Crystal	Space group	System	Functional	Remark	Result	expt.
Co9S8	No. 225	-	DFT (r2SCAN)	the magnetic order is undecided	magnetic moment per atom 0.00 μB per atom	-
rock-salt CdO	-	-	derived from the RPA on a second structure type (on r²SCAN's orbitals)	-	magnitude of the RPA total-energy difference relative to the zincblende (B3) phase 93 meV per atom	-
Hg2Zn2TeS3	No. 5	-	G0W0@r²SCAN (with r²SCAN's spin-orbit coupling added)	-	smallest direct bandgap in single-shot GW (G₀W₀) with spin–orbit effects 1.35 eV; theoretical minimum direct gap minus fundamental gap from G0W0 with spin-orbit coupling 0.00 eV	-
antifluorite Li2S	Fm-3m	-	DFT (r2SCAN)	-	bulk modulus 42 GPa	bulk modulus = 41 GPa
Ca3Si2As4	P21/c	-	DFT (r2SCAN)	-	magnetic moment per atom 0.00 μB per atom	-
Ca2NbO4	No. 55	-	r²SCANh	-	magnetic moment per atom 0.00 μB per atom	-
Ca7Ge3N2	I4/mmm	(210) surface	DFT (r2SCAN)	-	WF 2.27 eV	-
MnFe5	No. 38	-	DFT (r2SCAN)	-	maximum atomic magnetic moment μ_max 3.54 μ_B; saturation magnetisation μ_0M_s 2.73 T; absolute spin polarisation at the Fermi level 61 %; energy gain of the FM state over the most stable alternative spin configuration 25 meV per magnetic atom	-
ZrCl4	No. 13	-	optB86b-vdW	-	magnetic moment per atom 0.00 μB per atom	-
ordered Hf0.875Zr0.125O2	No. 2	-	DFT (r2SCAN)	-	ΔEf -3.79 eV atom⁻¹	-
TaMoCo6 (10-11)	No. 187	-	DFT (r2SCAN)	-	surface energy γ 2.85 J/m²	-
Ti5ZnSb2	No. 140	-	r²SCAN+rVV10	-	bulk modulus 129 GPa	-